First-principles data

compound	symmetry	theory	remark	result	measured
Y2ZnO4	Fd-3m, #227	r²SCANh	-	calculated direct band gap 4.08 eV; calculated band gap including spin-orbit coupling 4.07 eV; ρ 5.16 g/cm^3; decomposition energy ΔE_d (compound minus competing phases) 197 meV/atom	-
BaHf(BO3)2	R-3c	PBE0	-	calculated direct band gap 7.47 eV; calculated band gap including spin-orbit coupling 7.46 eV; ρ 5.49 g/cm^3	-
BiInS2	P21/m, #11	HSE06	-	calculated direct band gap 0.22 eV; calculated band gap including spin-orbit coupling 0.00 eV	-
3C-carborundum	-	HSE06	-	calculated direct band gap 5.72 eV	smallest direct gap = 6.0 eV (cubic, 300 K)
BaSrZnWO6	F-43m, #216	HSE06	-	calculated direct band gap 4.58 eV	BaSrZnWO6 (Fm-3m): band gap = 3.5 eV (powder, 295 K, diffuse reflectance)
In2GeTe	I-42d, #122	r²SCANh	-	calculated direct band gap 0.60 eV; calculated band gap including spin-orbit coupling 0.43 eV; ρ 5.50 g/cm^3; decomposition energy ΔE_d (compound minus competing phases) -15 meV/atom	-
Cu6Zn3Sn3Se4S8	Cm	HSE06	-	calculated direct band gap 0.93 eV	-
scandium tellurate	P42/mnm, #136	HSE06	-	calculated direct band gap 4.35 eV	-
zircon-type erbium(III) phosphate	-	HSE06	4f levels left out	calculated direct band gap 8.09 eV	-
double perovskite strontium yttrium tantalate	-	HSE06	-	calculated direct band gap 5.56 eV	band gap = 4.7 eV (powder, diffuse reflectance)
BaV2O6	C222	r2SCAN	-	calculated direct band gap 3.19 eV	-
terbium monobromide	R-3m, #166	r²SCAN+D4	4f levels left out	calculated direct band gap 0.96 eV	-
LaZn3As3	Pnma, #62	r2SCAN	-	calculated direct band gap 0.49 eV	-
Sr5Bi2O2	Ima2, #46	HSE06	-	calculated direct band gap 1.60 eV; ρ 5.40 g/cm^3; decomposition energy ΔE_d (compound minus competing phases) 52 meV/atom	-
chalcopyrite BeGeAs2	-	HSE06	-	calculated direct band gap 1.69 eV; ρ 4.87 g/cm^3; decomposition energy ΔE_d (compound minus competing phases) -63 meV/atom	-
DySCl	P21/c, #14	HSE06	4f levels left out	calculated direct band gap 3.77 eV	-